Calculated properties

SCAN predicts that K3CdB5O10 (P21/c) has a length of lattice vector a of 7.560 Å, a lattice parameter b of 19.027 Å, a lattice parameter c of 8.302 Å and a lattice parameter β of 120.15 °. OFR2 gives rock-salt YbS (Fm-3m) a length of lattice vector a of 5.493 Å. As measured, it has a = 5.68 Å. revPBE+D3 predicts that K2AgVS4 (Fddd, orthorhombic) has a length of lattice vector a of 5.731 Å, a lattice parameter b of 12.643 Å and a lattice parameter c of 21.719 Å. Measurements on it find a = 5.807, b = 12.939, c = 22.296 Å (diffraction, on the paper's own axes). PBE0 predicts that rock-salt EuTe (Fm-3m) has a length of lattice vector a of 6.634 Å. Measurements on it find a = 6.59 Å (normal pressure).